- Pb2SbNbO6 (space group Amm2, No. 38): DFT-r2SCAN (remark: doubtful: it includes the strain energy of another functional's geometry) formation energy -1.77 eV per atom
- MgPbGe2N4 (space group Cm, No. 8): DFT (LDA) (remark: doubtful: it includes the strain energy of another functional's geometry) formation energy -0.38 eV per atom
- NbVCSi (space group R3m, No. 160): r2SCAN+D3(BJ) (remark: doubtful: it includes the strain energy of another functional's geometry) formation energy -0.44 eV per atom
- ordered Hg0.5Zn0.5S0.5Se0.5 (space group Pmm2, No. 25): MACE-MPA-0 (machine-learned potential) formation energy -0.45 eV per atom
- Pt2Ni2SiGe3 (space group Pm): PET-OMat-S (machine-learned potential) formation energy -0.41 eV per atom
- WMo (space group I41/amd): PET-OMat-S (machine-learned potential) formation energy -0.01 eV per atom
- Ca3ZrCAs2 (space group P-6m2, No. 187): DFT-PBEsol formation energy -0.55 eV per atom
- ordered Cd0.5Hg0.5CaS2 (space group P3m1, No. 156): PBE+D3 formation energy -1.19 eV per atom
- α-CsPbCl3: DFT-r2SCAN formation energy -1.75 eV per atom
- SnOHCl (space group Pmm2, No. 25): DFT-PBE formation energy -0.95 eV per atom
- MoPt2-type VPt2 (space group Immm): PET-OMat-S (machine-learned potential) formation energy -0.56 eV per atom; vs expt.: formation enthalpy = -111.6 kJ/mol (direct synthesis calorimetry at 1473 K)
- ordered SnS1.5Se0.5 (space group P3m1, No. 156): DFT-PBE (remark: doubtful: it includes the strain energy of another functional's geometry) formation energy -0.30 eV per atom
- YNbSe4 (space group P-6m2, No. 187): DFT (LDA) formation energy -0.97 eV per atom
- TaW2MoP4 (space group Cm): DFT-PBE (remark: doubtful: it includes the strain energy of another functional's geometry) formation energy -0.59 eV per atom
- HfTaGeO6 (space group Imm2, No. 44): SevenNet-0 (machine-learned potential) formation energy -2.44 eV per atom
- SnTi2CGe2 (space group P3m1, No. 156): DFT (LDA) (remark: doubtful: it includes the strain energy of another functional's geometry) formation energy 0.21 eV per atom